First-principles data

Crystal, Symmetry, System, Functional, Remark, Result, lab value
fcc Ir, -, -, DFT (r2SCAN), -, D(E) averaged from about 0.2 eV below to about 0.2 eV above EF 0.893 states/eV per atom; average Fermi velocity 8.038 10⁵ m/s, -
HfTa2NbN4, P3m1, P3m1 order with 10% unlike pairs, DFT (r2SCAN), -, D(E) averaged from about 0.4 eV below to about 0.4 eV above EF 0.219 states/eV per atom, -
HfNbC2, P4/mmm, +4.5% biaxial strain in the (001) plane, DFT (PBEsol), -, unit cell dimension a 3.345 angstrom; c-axis length 4.443 angstrom; ρ 9.867 g cm⁻³; mean NN distance 2.222 angstrom; shortest Hf–neighbor distance in the first coordination shell 2.222 angstrom; largest Hf–ligand distance in the first coordination shell 2.365 angstrom, -
Ga2InP3, "P3m1, No. 156", -, PBE0, -, calculated minimum direct energy gap 2.351 eV, -
orthorhombic CaH2, -, -, DFT (PBE), -, calculated minimum direct energy gap 3.709 eV, -
AuInSn3, Cc, -0.5% uniaxial strain along [001], DFT (PBE), -, calculated Eg 0.00 eV, -
Sn2SrPbO6, "P4/mmm, No. 123", -, SevenNet-0 (machine-learned potential), -, enthalpy of formation -1.81 eV per atom, -
NiAs-type CoSb, P63/mmc, -, AM05, -, enthalpy of formation -0.08 eV per atom, "formation enthalpy -39.19 kJ/mol (powder, 298 K, high-temperature direct synthesis calorimetry)"
Al5In2AsSb4P2, "Cm, No. 8", "+1% uniaxial strain along [100], other dimensions held", DFT (PBEsol), -, directional harmonic mean hole mass ⟨1/mh*⟩⁻¹ 0.267 m_e; E_strained − E_unstrained 0.728 meV/atom; uniaxial normal stress (compression negative) 0.870 GPa, -
L10 PdZn, P4/mmm, +0.8% uniaxial strain along [001], DFT (PBEsol), without LO-TO splitting, highest phonon wavenumber at q = 0 (without LO–TO splitting) 215 cm-1, -
ZnMn6Ge, "P4/mmm, No. 123", on the lattice of Mn6SnGe, DFT (PBE), -, D(E) averaged from about 0.2 eV below to about 0.2 eV above EF 1.327 states/eV per atom; spin polarization near EF -18.64 %; maximum site-projected spin moment 2.382 Bohr magnetons, -
PbZr2O3, "P-6m2, No. 187", at 9 GPa, DFT (PBE), -, D(E) averaged from about 0.2 eV below to about 0.2 eV above EF 0.461 states/eV per atom, -